Computed values

[HSE06 hybrid DFT] TiVO3 (R32), neutral O vacancy (site 2 of 2), 40-atom cell, from the pure elements (remark: doubtful: it includes the strain energy of another functional's geometry): formation enthalpy = 5.60 eV
[r2SCAN meta-GGA] H2NiSeO5 (C2/c), neutral O vacancy (next to 2 H), 36-atom cell, from the pure elements: formation enthalpy = 4.22 eV
[BEEF-vdW] Co2Fe2PdPtNi2 (P2/m) (remark: doubtful: it includes the strain energy of another functional's geometry): formation energy referenced to the P2/m phases of CoFePdNi and CoFePtNi = -0.929 meV atom⁻¹
[rev-vdW-DF2] InSbTe3 (P2/m): E_form = -0.19 eV per atom
[MS2] Nb2PtPd9 (P4/mmm), Au substituting for Pd (site 3 of 4), 1 in 18 (remark: doubtful: it includes the strain energy of another functional's geometry): substitution energy E_sub = 0.66 eV
[HISS] TiInTl2Cl6 (No. 148), bromine dopant on a chlorine site, substitution level 1/18: calculated electronic gap between occupied and empty levels = 3.460 eV, net spin magnetization integrated over the cell = 3 Bohr magnetons, largest atomic spin magnetic moment = 0.885 Bohr magnetons
[HSE06 hybrid DFT] CrV (1 1 1) (No. 227), 16.6 Å thick film (remark: doubtful: it includes the strain energy of another functional's geometry): surface energy γ = 3.34 J/m²
[r2SCAN meta-GGA] CoCu3In6 (P3m1), (11-20) surface, 8.9 Å film: mean nearest-neighbour distance = 2.626 angstrom, distance between the top and bottom atomic planes of the slab = 7.249 angstrom, smallest interatomic separation = 2.551 angstrom
[AM05] Si5C (No. 187): density of electronic states g(E) within roughly 0.4 eV on either side of the Fermi level = 0.152 states/eV per atom
[DFT-LDA] InPt2Np2 (1 0 0) (No. 127), 11.4 Å thick film: calculated VBM–CBM gap = 0.00 eV
[GGA-PBEsol] Pd5HfSc4 (1 1 0) (No. 123), 9.2 Å thick film: calculated VBM–CBM gap = 0.00 eV
[GGA-PBEsol] NiCo2La6 (11-20) (No. 162), 10.3 Å thick film: density of electronic states g(E) within roughly 0.2 eV on either side of the Fermi level = 1.048 states/eV per atom
[HSE06 hybrid DFT] tetragonal perovskite lead titanium oxide, germanium dopant on a lead site, substitution level 1/8: calculated widest DOS gap near the Fermi level EF = 2.808 eV, calculated electronic gap between occupied and empty levels = 2.808 eV
[r2SCAN meta-GGA] SnCuPd2 (No. 123): density of electronic states g(E) within roughly 0.4 eV on either side of the Fermi level = 0.393 states/eV per atom
[HSEsol] GaIn3P2Sb2 (No. 160), neutral antisite indium on the gallium sublattice, 32 atoms per supercell: density of electronic states g(E) within roughly 0.4 eV on either side of the Fermi level = 0.027 states/eV per atom
[HISS] ordered Ga0.6Al0.4P (1 0 0) (No. 5), 8.6 Å thick film: valence band maximum below the vacuum level = 5.38 eV
[WC] HfNi2Ge2 (1 0 0) (No. 129), 3.8 Å thick film: electron work function = 4.38 eV
[OFR2] 1T-zirconium(IV) telluride (No. 164): density of electronic states g(E) within roughly 0.4 eV on either side of the Fermi level = 0.272 states/eV per atom
[DFT-LDA] BiAs3 (0001) (No. 166), 7.3 Å thick film (remark: doubtful: it includes the strain energy of another functional's geometry): surface energy γ = 0.33 J/m²
[r²SCAN+D3(BJ)] Mo3TiS2Se6 (No. 8), arsenic dopant on a sulfur site (next to 3 Mo), substitution level 1/4: density of electronic states g(E) within roughly 0.4 eV on either side of the Fermi level = 0.415 states/eV per atom
[GGA-PBEsol] InZr3N2 (No. 194), boron dopant on a nitrogen site, substitution level 1/12: substitution energy E_sub = 2.24 eV
[SOGGA] MoRhCo2 (P3m1), (11-20) surface, 6.6 Å film: magnetic moment = 0.86 μB/atom
[r²SCAN+D3(BJ)] beta-magnesium silver antimonide: average volume per atom = 21.6 Å3/atom [observed: MgAgSb (I-4c2): volume = 22.27 Å³/atom (diffraction)]
[HSE06 hybrid DFT] InZr3N (No. 63), phosphorus dopant on a nitrogen site, substitution level 1/6: substitution energy E_sub = 1.22 eV